Simulation summary

[r2SCAN+D3(BJ)-ATM] Pd2In in R3m, no. 160: formation energy = -0.29 eV/atom; vs measured: Pd2In (Pnma): formation enthalpy = -181.2 kJ/mol (powder, 320 K, liquid-tin solution calorimetry)
[r²SCAN] SrCu2In5 in C2/m: formation energy = -0.26 eV/atom
[revTPSS] SrMgSn3 in I-4m2: formation energy = -0.40 eV/atom
[r2SCAN+D3(BJ)+SOC] HgGaF4 in P-1, no. 2: formation energy = -2.33 eV/atom
[GGA-PBEsol] Ba9Te2Se in C2/m, no. 12: formation energy = -0.83 eV/atom
[GGA-PBEsol] Y2InAl in Amm2, no. 38: formation energy = -0.46 eV/atom
[AM05] CdZn4S3Te2 in Imm2, no. 44: formation energy = -0.53 eV/atom
[WC] HfNb2Al in P4/mmm, no. 123: formation energy = -0.11 eV/atom